ZnAl2S4 (P-3m1)
functional: HSE06+D3
calculated minimum vertical gap between the valence and conduction bands: 2.00 eV
crystallographic density D_x: 3.04 g/cm^3
energy above the convex hull of competing phases: 192 meV/atom
experiment: ZnAl2S4 (wurtzite, P63mc): density 2.63 g/cm³ (prepared at 1100 C, pycnometry)

CeCd(PO₄)₂ (#119)
functional: HSE06
calculated minimum vertical gap between the valence and conduction bands: 3.20 eV
calculated E_g^SOC: 3.00 eV

CsCl-type CaO
functional: HSE06
calculated minimum vertical gap between the valence and conduction bands: 4.83 eV
experiment: CaO (phase not stated): smallest direct gap 6.88 eV (2 K, at X)

ZnIn₂Te₄ (#10)
functional: HSE06
calculated minimum vertical gap between the valence and conduction bands: 1.18 eV
experiment: ZnIn2Te4 (phase not stated): smallest direct gap 1.9 eV (85 K, unpolarized reflection)

rhabdophane-type YPO₄
functional: HSE06
calculated minimum vertical gap between the valence and conduction bands: 7.26 eV
calculated E_g^SOC: 7.26 eV
experiment: YPO4 (I41/amd): optical gap 8.55 eV (powder, 7 K, exciton peak in VUV luminescence excitation spectrum), band gap 8.1 eV

Na2SnCl6 (Pnnm)
functional: HSE06
calculated minimum vertical gap between the valence and conduction bands: 4.42 eV
crystallographic density D_x: 2.42 g/cm^3

Zr₃SiO₈ (#121)
functional: HSE06
calculated minimum vertical gap between the valence and conduction bands: 5.86 eV

MgZrO₃ (#161)
functional: HSE06
calculated minimum vertical gap between the valence and conduction bands: 6.53 eV
calculated E_g^SOC: 6.49 eV
crystallographic density D_x: 4.75 g/cm^3
energy above the convex hull of competing phases: 42 meV/atom